Computed values

## CoNiIn2 [P4/mmm]
PET-OMat-S (machine-learned potential) results
C44: 63.00 GPa
Hill-averaged Poisson ratio: 0.350
polycrystalline P-wave velocity: 4.224 km s⁻¹
speed of sound (shear waves, polycrystal): 2.031 km s⁻¹
Debye temperature ΘD from the average sound velocity: 272.8 K

## ZrV4Mo3 [P4/mmm]
PET-OMat-S (machine-learned potential) results
C44: 14.86 GPa
Hill-averaged Poisson ratio: 0.426
polycrystalline P-wave velocity: 5.147 km s⁻¹
speed of sound (shear waves, polycrystal): 1.842 km s⁻¹
Debye temperature ΘD from the average sound velocity: 251.2 K

## calcium magnesium copper arsenide (Ca3Mg2Cu2As4) [P-3m1]
PET-OMat-S (machine-learned potential) results
C44: 36.95 GPa
Hill-averaged Poisson ratio: 0.216
polycrystalline P-wave velocity: 5.134 km s⁻¹
speed of sound (shear waves, polycrystal): 3.091 km s⁻¹
Debye temperature ΘD from the average sound velocity: 364.9 K

## yttrium indium aluminum nitride (YInAl2N4) [I-4]
PET-OMAD-S (machine-learned potential) results
C44: 86.92 GPa
Hill-averaged Poisson ratio: 0.335
polycrystalline P-wave velocity: 6.802 km s⁻¹
speed of sound (shear waves, polycrystal): 3.390 km s⁻¹
Debye temperature ΘD from the average sound velocity: 479.3 K

## yttrium aluminum tungsten oxide (YAlWO6) [P312]
PET-MAD-S 1.6 (machine-learned potential) results
C44: 82.59 GPa
Hill-averaged Poisson ratio: 0.288
polycrystalline P-wave velocity: 6.660 km s⁻¹
speed of sound (shear waves, polycrystal): 3.636 km s⁻¹
Debye temperature ΘD from the average sound velocity: 531.4 K

## Ga3Al2BAs6 [P3m1]
DFT (LDA) results
C44: 41.02 GPa
Hill-averaged Poisson ratio: 0.269
theoretical Vickers hardness (Hv, empirical model): 6.746 GPa
polycrystalline P-wave velocity: 5.425 km s⁻¹
speed of sound (shear waves, polycrystal): 3.052 km s⁻¹
Debye temperature ΘD from the average sound velocity: 367.2 K

## indium gallium antimonide (InGa2Sb3) [I-4m2]
PET-OMAD-S (machine-learned potential) results
C44: 29.89 GPa
Hill-averaged Poisson ratio: 0.283
theoretical Vickers hardness (Hv, empirical model): 3.459 GPa
polycrystalline P-wave velocity: 3.668 km s⁻¹
speed of sound (shear waves, polycrystal): 2.018 km s⁻¹
Debye temperature ΘD from the average sound velocity: 214.4 K

## gadolinium gallium oxide (Gd3GaO) [Pm-3m]
HSE12s results
remark: not the ground state
C44: 24.89 GPa
largest local magnetic moment (spin contribution): 7.184 Bohr magnetons
Hill-averaged Poisson ratio: 0.344
polycrystalline P-wave velocity: 3.727 km s⁻¹
speed of sound (shear waves, polycrystal): 1.815 km s⁻¹
Debye temperature ΘD from the average sound velocity: 217.0 K

## HgPbO3 [R3c]
DFT-PBEsol results
C44: 42.58 GPa
highest zone-center phonon frequency of the computed cell: 546.1 cm-1
Hill-averaged Poisson ratio: 0.340
polycrystalline P-wave velocity: 4.125 km s⁻¹
speed of sound (shear waves, polycrystal): 2.031 km s⁻¹
Debye temperature ΘD from the average sound velocity: 281.2 K

## MgZrRhZn [F-43m]
DFT (LDA) results
C44: 62.04 GPa
Hill-averaged Poisson ratio: 0.353
polycrystalline P-wave velocity: 5.141 km s⁻¹
speed of sound (shear waves, polycrystal): 2.450 km s⁻¹
Debye temperature ΘD from the average sound velocity: 324.8 K

## In4P2AsSb [P3m1]
DFT-PBEsol results
C44: 20.94 GPa
Hill-averaged Poisson ratio: 0.305
theoretical Vickers hardness (Hv, empirical model): 3.746 GPa
polycrystalline P-wave velocity: 4.098 km s⁻¹
speed of sound (shear waves, polycrystal): 2.169 km s⁻¹
Debye temperature ΘD from the average sound velocity: 237.0 K

## mercury zinc telluride (HgZn4Te5) [R3m]
PET-OMat-S (machine-learned potential) results
C44: 16.24 GPa
Hill-averaged Poisson ratio: 0.301
polycrystalline P-wave velocity: 3.299 km s⁻¹
speed of sound (shear waves, polycrystal): 1.760 km s⁻¹
Debye temperature ΘD from the average sound velocity: 186.4 K

## lithium strontium rhodium fluoride (LiSrRhF6) [P312]
PET-MAD-S 1.6 (machine-learned potential) results
C44: 39.31 GPa
Hill-averaged Poisson ratio: 0.316
polycrystalline P-wave velocity: 4.758 km s⁻¹
speed of sound (shear waves, polycrystal): 2.467 km s⁻¹
Debye temperature ΘD from the average sound velocity: 342.4 K

## D022 TaPt3
MACE-MPA-0 (machine-learned potential) results
C44: 147.2 GPa
Hill-averaged Poisson ratio: 0.331
polycrystalline P-wave velocity: 4.732 km s⁻¹
speed of sound (shear waves, polycrystal): 2.379 km s⁻¹
Debye temperature ΘD from the average sound velocity: 315.9 K

## strontium gallium arsenide (SrGaAs) [P3m1]
PET-OMat-S+D3(BJ) (machine-learned potential) results
C44: 39.78 GPa
Hill-averaged Poisson ratio: 0.250
polycrystalline P-wave velocity: 3.901 km s⁻¹
speed of sound (shear waves, polycrystal): 2.252 km s⁻¹
Debye temperature ΘD from the average sound velocity: 253.4 K

## Zr5Ta [P-62m]
EAM (force field) results
remark: doubtful: the cell is unstable against strain in DFT
C44: 28.85 GPa
Hill-averaged Poisson ratio: 0.366
polycrystalline P-wave velocity: 4.271 km s⁻¹
speed of sound (shear waves, polycrystal): 1.961 km s⁻¹
Debye temperature ΘD from the average sound velocity: 233.6 K

## VNb4 intermetallic [R-3m]
PET-OMAD-S (machine-learned potential) results
C44: 29.03 GPa
Hill-averaged Poisson ratio: 0.443
polycrystalline P-wave velocity: 4.514 km s⁻¹
speed of sound (shear waves, polycrystal): 1.448 km s⁻¹
Debye temperature ΘD from the average sound velocity: 192.1 K
observed: V0.2Nb0.8 (alloy, Im-3m): Debye temperature 275 K (calorimetric, low-temperature specific heat)

## BaSb [P-6m2]
PET-OMAD-S (machine-learned potential) results
C44: 16.78 GPa
Hill-averaged Poisson ratio: 0.293
polycrystalline P-wave velocity: 3.001 km s⁻¹
speed of sound (shear waves, polycrystal): 1.623 km s⁻¹
Debye temperature ΘD from the average sound velocity: 155.9 K

## Al2SbAs [P4/mmm]
PET-OMat-S (machine-learned potential) results
C44: 7.93 GPa
Hill-averaged Poisson ratio: 0.357

## titanium tantalum indium carbide (Ti3TaIn2C2) [P3m1]
PET-MAD-S 1.6 (machine-learned potential) results
C44: 84.32 GPa
Hill-averaged Poisson ratio: 0.218
polycrystalline P-wave velocity: 5.485 km s⁻¹
speed of sound (shear waves, polycrystal): 3.295 km s⁻¹
Debye temperature ΘD from the average sound velocity: 439.2 K

## Co4Al3Sn intermetallic [P4/mmm]
MACE-MPA-0 (machine-learned potential) results
C44: 104.4 GPa
Hill-averaged Poisson ratio: 0.295
polycrystalline P-wave velocity: 6.340 km s⁻¹
speed of sound (shear waves, polycrystal): 3.419 km s⁻¹
Debye temperature ΘD from the average sound velocity: 490.9 K

## yttrium indium sulfide (YInS2) [R3m]
MACE-MPA-0 (machine-learned potential) results
C44: 9.91 GPa
Hill-averaged Poisson ratio: 0.260
polycrystalline P-wave velocity: 3.465 km s⁻¹
speed of sound (shear waves, polycrystal): 1.972 km s⁻¹
Debye temperature ΘD from the average sound velocity: 219.6 K

## hafnium niobium molybdenum nitride (HfNb2Mo3N6) [P312]
MACE-MPA-0 (machine-learned potential) results
C44: 145.0 GPa
Hill-averaged Poisson ratio: 0.331
polycrystalline P-wave velocity: 7.396 km s⁻¹
speed of sound (shear waves, polycrystal): 3.715 km s⁻¹
Debye temperature ΘD from the average sound velocity: 562.2 K

## sodium rhodium sulfide (NaRhS2) [P-3m1]
SevenNet-0 (machine-learned potential) results
C44: 17.23 GPa
Hill-averaged Poisson ratio: 0.346
polycrystalline P-wave velocity: 4.678 km s⁻¹
speed of sound (shear waves, polycrystal): 2.271 km s⁻¹
Debye temperature ΘD from the average sound velocity: 287.7 K

## Ru4RhAl5 [P4/m]
PET-OMAD-S (machine-learned potential) results
C44: 121.3 GPa
Hill-averaged Poisson ratio: 0.280
polycrystalline P-wave velocity: 6.473 km s⁻¹
speed of sound (shear waves, polycrystal): 3.576 km s⁻¹
Debye temperature ΘD from the average sound velocity: 502.9 K

## cesium potassium phosphide (CsK2P) [Fm-3m]
PBEsol+D3(BJ)-ATM results
C44: 15.71 GPa
Hill-averaged Poisson ratio: 0.256
polycrystalline P-wave velocity: 3.345 km s⁻¹
speed of sound (shear waves, polycrystal): 1.915 km s⁻¹
Debye temperature ΘD from the average sound velocity: 203.6 K

## MgTaCu2 intermetallic [Fm-3m]
DFT-r2SCAN results
C44: 93.26 GPa
Hill-averaged Poisson ratio: 0.302
polycrystalline P-wave velocity: 4.930 km s⁻¹
speed of sound (shear waves, polycrystal): 2.623 km s⁻¹
Debye temperature ΘD from the average sound velocity: 356.9 K

## barium gallium telluride (BaGa2Te4) [P4/nbm]
PET-OMAD-S (machine-learned potential) results
C44: 13.56 GPa
Hill-averaged Poisson ratio: 0.256
polycrystalline P-wave velocity: 2.706 km s⁻¹
speed of sound (shear waves, polycrystal): 1.549 km s⁻¹
Debye temperature ΘD from the average sound velocity: 158.9 K

## potassium sodium arsenide (KNa2As) [Fm-3m]
DFT (LDA) results
C44: 20.23 GPa
Hill-averaged Poisson ratio: 0.237
polycrystalline P-wave velocity: 4.119 km s⁻¹
speed of sound (shear waves, polycrystal): 2.419 km s⁻¹
Debye temperature ΘD from the average sound velocity: 280.4 K

## SnGeTe4 [P-42c]
DFT-r2SCAN results
remark: doubtful: it relaxed to a cell whose proportions differ from the given one's by over 8%
C44: 15.87 GPa
highest zone-center phonon frequency of the computed cell: 248.3 cm-1
Hill-averaged Poisson ratio: 0.309
polycrystalline P-wave velocity: 2.286 km s⁻¹
speed of sound (shear waves, polycrystal): 1.202 km s⁻¹
Debye temperature ΘD from the average sound velocity: 119.6 K

## lanthanum rhodium silicide (LaRhSi) [P4/nmm]
PET-OMat-S (machine-learned potential) results
C44: 26.99 GPa
Hill-averaged Poisson ratio: 0.228
polycrystalline P-wave velocity: 4.118 km s⁻¹
speed of sound (shear waves, polycrystal): 2.444 km s⁻¹
Debye temperature ΘD from the average sound velocity: 290.4 K

## MoAu3 intermetallic [P6_3/mmc]
PET-OMat-S (machine-learned potential) results
C44: 52.04 GPa
Hill-averaged Poisson ratio: 0.390
polycrystalline P-wave velocity: 3.521 km s⁻¹
speed of sound (shear waves, polycrystal): 1.496 km s⁻¹
Debye temperature ΘD from the average sound velocity: 194.2 K